[HSE06 hybrid DFT] Ca3GeO4(O2) (Pnma): computed band gap = 5.05 eV
[r2SCAN+rVV10] K8HC13O(OH)7 (P-1): mass per unit volume = 2.19 g/cc, E_compound − E_competing phases = 51 meV atom⁻¹, cohesive energy per atom = 4.94 eV per atom
[r2SCAN meta-GGA] B11 TiAg: formation energy per atom = -0.06 eV per atom [experiment: formation enthalpy -3.199 kJ/mol (powder, direct synthesis calorimetry)]
[r2SCAN+rVV10] Hg3AsS4Cl (P63mc): computed band gap = 1.66 eV [experiment: band gap 2.41 eV (optical absorption)]
[r2SCAN meta-GGA] In2P3N7(010) slab (C2/c) (remark: perhaps lowered by a distortion): γ_surf = 1.28 J/m^2
[r2SCAN meta-GGA] BiRuS(221) slab (P2_13): γ_surf = 0.77 J/m^2
[r2SCAN meta-GGA] Ti4Au4C3 (P-6m2): elastic shear modulus = 74 GPa, elastic modulus (E) = 195 GPa
[r2SCAN meta-GGA] CaHf3N4 (R-3m): net spin moment = 0.00 μB per atom